Simulation summary

Hf2Ir2Co2InPb (P-4m2) by OFR2 -> density of states within about 0.2 eV of the Fermi level 0.316 states/eV per atom, spin polarisation near the Fermi level 51.15 %, largest spin moment on one atom 1.490 μB
Li2TlAsS4 (I-42m), under biaxial strain of +1.5% in the (100) plane by DD-r2SCANH -> computed smallest direct gap 2.979 eV, median energy of the optical transitions 7.174 eV
Fe4MnPdPt4Ni2 (P4mm) by HSE06 hybrid DFT -> density of states within about 0.4 eV of the Fermi level 0.358 states/eV per atom, spin polarisation near the Fermi level -39.34 %, largest spin moment on one atom 4.237 μB
Co2Pt3Ni2 (I4mm) by BLYP (remark: doubtful: it includes the strain energy of another functional's geometry) -> formation energy 0.04 eV/atom
La2MnAlSe6 (Fm-3m) by DFT (PBEsol) -> magnetic moment 0.40 μB/atom
VHfS4 (I-4) by r2SCAN meta-GGA -> magnetic moment 0.17 μB/atom
NbSi2O6 (P-31m) by WC (remark: doubtful: it includes the strain energy of another functional's geometry) -> formation energy -2.68 eV/atom
disodium selenate (Cmcm), uniaxially strained by -0.75% along [010] by DFT-LDA -> computed band gap 3.26 eV
ZnTiPt6 (P4/mmm) by r2SCAN meta-GGA -> density 17.86 g/cm³, mean distance to the nearest neighbour 2.750 Å, lattice constant a 3.920 Å, lattice constant c 7.771 Å, mean distance from the Zn site to its 12 nearest neighbours 2.775 Å
chalcopyrite silver indium disulfide by PET-OMAD-S (machine-learned potential) -> volume 23.9 Å³/atom [observed: volume = 24.16 Å³/atom (diffraction)]
cadmium selenochromite (Fd-3m), lattice parameters set to CdCr2S4 values by BLYP -> density of states within about 0.4 eV of the Fermi level 0.174 states/eV per atom, spin polarisation near the Fermi level 82.43 %, largest spin moment on one atom 2.979 μB
Fe5Ga7 (I4mm) by MACE-MPA-0 (machine-learned potential) -> bulk modulus 95 GPa
AlS2 (P-1) by HSE06+D3 -> computed smallest direct gap 2.578 eV, shear modulus (Hill average) 11.20 GPa, Young's modulus (Hill average) 27.72 GPa, Poisson's ratio (Hill average) 0.237
SnHg2STe2 (P3m1) by SG4 -> formation energy -0.15 eV/atom
stannite CuMn2InSe4 by r2SCAN meta-GGA -> electron effective mass 0.23 m_e
rock-salt tungsten monocarbide by MS1 -> volume 10.3 Å³/atom [observed: WC (P-6m2): volume = 10.32 Å³/atom (diffraction)]
MnRuZnGa (F-43m), parallel spin configuration by DFT-LDA -> density of states within about 0.4 eV of the Fermi level 0.554 states/eV per atom, spin polarisation near the Fermi level -32.61 %, largest spin moment on one atom 2.871 μB
FeCu3 (Cmcm) by r2SCAN meta-GGA -> density of states within about 0.4 eV of the Fermi level 0.614 states/eV per atom, largest spin moment on one atom 3.105 μB
La2Cu4P3 (I-4m2), lattice parameters set to La2Pd4P3 values by HSE06 hybrid DFT -> computed band gap 0.00 eV
Sr4Ga2C (I41/amd) by r2SCAN meta-GGA -> formation energy 0.01 eV/atom
Ca2ScBiO6 (Fm-3m) by HSE06 hybrid DFT -> computed band gap 4.18 eV
C18H10I2O2S2 (P21/c) by HSE06+D3(BJ) -> electron effective mass 1.42 m_e
Ti2P (Pnma) by MS0 -> volume 14.8 Å³/atom [observed: Ti2P (P-62m): volume = 14.75 Å³/atom (diffraction)]
tetragonal CaTiO3 (I4/mcm), +0.8% uniaxial strain along [100] by HSE06 hybrid DFT -> lattice constant c 7.739 Å, density 4.034 g/cm³, mean distance to the nearest neighbour 2.039 Å, shortest distance from Ca to its first shell of neighbours 2.438 Å, longest distance from Ca to its first shell of neighbours 2.702 Å, mean transverse strain -0.188 % [observed: unstrained CaTiO3 (I4/mcm): a = 5.498, c = 7.783 Å (298 K, diffraction); unstrained CaTiO3 (perovskite, Pnma): density = 4 g/cm³ (approximate)]
C2H4N4 (P21/c), at 1.5 gigapascals by HSE06+D3(BJ) -> computed smallest direct gap 6.357 eV, hole mass (harmonic mean over directions) 6.022 m_e
NiHg8 (I4/mmm) by DFT (PBEsol) -> density 14.67 g/cm³, mean distance to the nearest neighbour 2.968 Å, lattice constant a 9.620 Å, lattice constant c 4.068 Å, mean distance from the Hg site to its 12 nearest neighbours 3.114 Å
Mn4Pt2Pd2CoNi3 (I4mm) by DFT (PBEsol) -> density 11.42 g/cm³, mean distance to the nearest neighbour 2.513 Å, lattice constant a 3.922 Å, lattice constant c 20.00 Å, mean distance from the Pt site to its 13 nearest neighbours 2.758 Å
alpha-nickel(II) molybdate, under biaxial strain of +1.6% in the (100) plane by v2-sregTM -> largest spin moment on one atom 1.628 μB [observed: unstrained NiMoO4 (C2/m): ordered moment = 1.45 μB (for Ni, 1.5 K, neutron powder diffraction)]
Pb4GeSe3Te2 (R-3m) by DFT (PBEsol) (remark: doubtful: the gap is so narrow that the bands may be inverted) -> electron effective mass 0.11 m_e
VAg5 (P2/m) by SevenNet-0 (machine-learned potential) -> bulk modulus 98 GPa
Ta2ZrS2Se4 (P3m1) by r2SCAN+D3(BJ) -> density 6.722 g/cm³, mean distance to the nearest neighbour 2.588 Å, lattice constant a 3.484 Å, lattice constant c 19.58 Å, mean distance from the Zr site to its 6 nearest neighbours 2.560 Å
Rb2SiAsP (Ima2) by PET-OMAD-S (machine-learned potential) -> volume 30.4 Å³/atom